| Compound | Space group | System | Functional | Remark | Result | observed |
|---|---|---|---|---|---|---|
| Al2MgO4 spinel | Fd-3m | -2.4% biaxial strain in the (111) plane | SCAN0 | - | theoretical band gap 8.66 eV | - |
| monoclinic ordered CsZnAs0.5P0.5 | C2/m | - | LDA | - | formation energy -0.44 eV/atom | - |
| trigonal Ge2Si3C3 | P3m1 | - | HSE06 | - | mean atomic volume 12.8 Å³/atom | - |
| monoclinic ordered Cs0.5K1.5AgAs | Pm | - | PBEsol | doubtful | ε(0) 12.6 | - |
| tetragonal PbSr3Se4 | P4/mmm | +1% biaxial strain in the (001) plane, other dimensions held | PBEsol | - | theoretical Eg^dir 1.242 eV | - |
| zincblende MgTe | - | - | WC | - | mean atomic volume 33.4 Å³/atom | MgTe (P63mc): volume 32.42 Å³/atom (diffraction) |
| monoclinic SrP4 | P21/c | - | PBEsol | - | lowest Γ-point phonon frequency excluding acoustic modes (imaginary reported as negative) 31.35 1/cm | - |
| orthorhombic Ag2GeS2Se | Cmc21 | - | GW (G0W0@HSE06) | - | theoretical band gap 1.74 eV | - |
| monoclinic ordered Na0.5Li1.5BeS2 | Cm | at 8 GPa | HSE06 | without LO-TO splitting | top zone-centre optical mode 674 1/cm | - |
| monoclinic CrLi2OBr5 | Cm | - | HSE06 | - | average distance from the Br site to its first coordination shell 2.579 Å | - |
| GeInF5 | C2/c | on the lattice of GeBiF5 | PBEsol | without LO-TO splitting | top zone-centre optical mode 485 1/cm | - |
| MnIn2 | P4/mmm | - | HSE03 | - | theoretical band gap 0.00 eV | - |